TiHf2O in Cc by PBEsol+DMFT => highest long-lived on-site d-electron moment in the paramagnetic (PM) phase 0.094 μ_B, max. instantaneous d moment 1.599 μ_B, effective mass enhancement 1.125
Co2B in I4/mcm by DFT (PBEsol) => near-Fermi-level density of states (DOS, window half-width ≈ 0.2 eV) 1.065 states/eV per atom, spin polarization near the Fermi level -49.65 %, largest on-site spin moment 0.916 μ_B [experiment: ordered moment = 0.81 μB (single crystal, for Co, magnetometry)]
C4H7BrINTe2 in Cc by DFT (PBEsol) => directional harmonic mean hole mass ⟨1/m_h*⟩⁻¹ 2.260 m0
P4SO6 in P21/c by r²SCAN+rVV10 => electron effective mass 1.43 m0